the (100) Ti3MoGa2 surface (space group Cmmm) (6.4 Å film) was studied in GGA-PBEsol, where its density of states within about 0.2 eV of the Fermi level equals 1.279 states/eV per atom.

Within OFR2, a neutral missing S atom in BaZnS2O8 (space group P-3) (36-atom cell) is found to have a calculated gap between filled and empty levels of 1.987 eV.

Within HSE, the (10-10) Mg3ZnAl3 surface (space group P63/m) (13.7 Å film) is found to have a density of states within about 0.2 eV of the Fermi level of 0.317 states/eV per atom.

Within GGA-PBEsol, a thin film exposing the (10-10) face of PdAuSb2 (about 15 Å thick) is found to have a calculated band gap of 0.00 eV.

The (010) surface of Sc6SeS5 (space group C2/m) (5.5 Å film) was studied in SG4, where its density of states within about 0.2 eV of the Fermi level equals 0.636 states/eV per atom.

Within r²SCAN, Hf2PdH2 (space group I4/mmm) is found to have a lattice constant a of 3.208 Å, a lattice constant c of 12.12 Å, a density of 12.39 g/cm³, a mean distance to the nearest neighbour of 2.225 Å and a shortest distance between two atoms of 2.069 Å.

In2AlGa5Te4S4 (space group Cm) was studied in rVV10, where its formation energy equals -0.46 eV/atom.

Within vdW-DF-cx, the (110) surface of Rh2CuAl3 (space group P4/mmm) (8.3 Å film) is found to have a work function of 4.64 eV.

Within r2SCAN+rVV10, B4PAs2Sb (space group R3m) is found to have a formation energy of -0.02 eV/atom.

Within BEEF-vdW, a neutral Hf antisite on the Ga site (site 1 of 3) in HfFe6Ga6 (space group Immm) (26-atom cell, from the pure elements) (remark: doubtful: it includes the strain energy of another functional's geometry) is found to have a formation energy of -0.23 eV.

An atomically thin sheet of BiIn3Te6 (space group P21/m) (1 layer) was studied in LDA, where its ionization energy equals 4.68 eV.

Within r²SCAN, Sc6AlN7 (space group I4/mmm) is found to have a calculated widest gap near the Fermi level of 0.378 eV and a calculated gap between filled and empty levels of 0.378 eV.

Within HSE12s, Mn replacing Ru in RuIr3 (space group P63/mmc) (1 in 6) is found to have a density of states within about 0.4 eV of the Fermi level of 0.753 states/eV per atom, a spin polarisation near the Fermi level of 24.34 %, a net spin moment of the cell of 2.777 μB and a largest spin moment on one atom of 4.338 μB.

Al3As2Sb (space group P63mc) was studied in MS2, where its calculated widest gap near the Fermi level equals 1.155 eV and its calculated gap between filled and empty levels equals 1.155 eV.

Within GAM, the (10-10) Sc4PdCu2Ga surface (space group R-3m) (4.0 Å film) is found to have a density of states within about 0.2 eV of the Fermi level of 1.236 states/eV per atom.

An atomically thin sheet of LaH2Cl (space group R-3m) (2 layers) was studied in HISS, where its electron affinity equals 3.41 eV.

Within rVV10, In replacing Tl in SrTl2O2 (space group R-3m) (1 in 14) is found to have a substitution energy of -0.15 eV.

Within r²SCAN, V2NAs (space group P63/mmc) is found to have a lattice constant a of 3.080 Å and a lattice constant c of 11.32 Å.

Sn replacing Sb in YCd2SbO6 (space group R3) (1 in 4) was studied in r²SCAN (remark: doubtful), where its substitution energy equals 1.76 eV.

Within r²SCAN, Cd replacing Al in Ti5ZnAl2 (space group C2/m) (1 in 8) is found to have a lattice constant a of 5.672 Å, a lattice constant b of 5.671 Å, a lattice constant c of 8.537 Å, a mean distance from the doped site to its 12 nearest neighbours of 2.872 Å and a change in volume per atom of 0.949 %.

A neutral Rh vacancy (site 2 of 2) in NbMnRh6 (space group P4/mmm) (32-atom cell) was studied in PBEsol+DMFT, where its largest lasting moment of a d shell in the paramagnet equals 3.824 μB and its largest instantaneous moment of a d shell equals 3.958 μB.

Experimentally, ScVO4 (I41/amd) has a volume of 11.79 Å³/atom (296 K, diffraction). scheelite ScVO4 was studied in HSE, where its volume equals 10.4 Å³/atom.

Within OFR2, MgYCu (space group P-62m) is found to have a density of states within about 0.4 eV of the Fermi level of 0.838 states/eV per atom.

Within HISS, the (001) KLiCu2Cl4 surface (space group I222) (8.0 Å film) is found to have an ionization energy of 6.98 eV.

Within r²SCAN, P substituting for O in Sr3SiO (space group Pnma) (12.5% P) is found to have a lattice constant a of 7.265 Å, a lattice constant b of 10.24 Å, a lattice constant c of 7.217 Å, a mean distance from the doped site to its 6 nearest neighbours of 2.804 Å and a change in volume per atom of 4.585 %.

Within r²SCAN, Sr2Ca2Zn3 (space group R-3m) is found to have a density of states within about 0.2 eV of the Fermi level of 0.682 states/eV per atom.

the (001) BaTiS4 surface (space group C2/c) (13.9 Å film) was studied in r²SCAN, where its electron affinity equals 3.87 eV.

Within HSE12, the (10-11) IrCo surface (space group R-3m) (9.1 Å film) (remark: doubtful: the cells may be in different spin or electronic states, so their differences needn't come from the stated change) is found to have a density of states within about 0.2 eV of the Fermi level of 0.314 states/eV per atom, a spin polarisation near the Fermi level of -0.63 % and a largest spin moment on one atom of 2.319 μB.

Within r2SCAN+rVV10, the (0001) surface of D019 Co3Pt (space group P63/mmc) (6.1 Å film) (remark: doubtful) is found to have a density of states within about 0.2 eV of the Fermi level of 0.503 states/eV per atom and a spin polarisation near the Fermi level of -65.88 %.

Experimentally, BaSn3 (P63/mmc) has a volume of 30.93 Å³/atom (120 K, diffraction). BaSn3 (space group I4/mmm) was studied in GGA-PBEsol, where its volume equals 30.2 Å³/atom.

Within optB88-vdW, a neutral missing Te atom (site 2 of 4) in Ba2GeTe5 (space group Cm) (32-atom cell) is found to have a density of states within about 0.4 eV of the Fermi level of 0.139 states/eV per atom.

Within vdW-DF2, the (110) Ca4PdIn surface (space group C2/c) (14.5 Å film) is found to have a work function of 2.58 eV.